We ran HSE06@PBE on vacancy-ordered double perovskite Cs₂PtCl₆ in Fm3̄m and found that its theoretical band gap is 3.38 eV. When it is measured, the optical gap is 2.16 eV (powder).

We ran WC on TaW in P4/nmm (superlattice period 4 + 4) and found that its theoretical band gap is 0.00 eV.

We ran MS2 on hexagonal HfB₂ and found that its theoretical band gap is 0.00 eV. Measurements on it find a band gap of 0 eV (a metal, no gap).

When GaAs is calculated with HSE06@PBE, the theoretical band gap is 1.13 eV. Measurements on GaAs (F-43m) find a band gap of 1.42 eV (cubic, direct).

We ran HSE06@PBE on zinc-blende ZnS (+2.4% biaxial (001) strain at constant perpendicular cell length) and found that its theoretical band gap is 3.12 eV. Measurements on unstrained ZnS (sphalerite, F-43m) find a band gap of 3.6 eV (at Γ).

When HfMoN2 in P-6m2 (on the lattice of HfNbN2) is calculated with PW91, the theoretical band gap is 0.00 eV.

We ran GGA-PBEsol on GaAl₂N₃ in P3m1 (-3% biaxial (0001) strain at constant perpendicular cell length) and found that its theoretical band gap is 2.79 eV. Measurements on GaAl2N3 (alloy, P63mc) find a band gap of 4.87 eV (film, optical transmittance and reflectance).

When L12 Pd3Ti in Pm-3m is calculated with GGA-PBE, the theoretical band gap is 0.00 eV.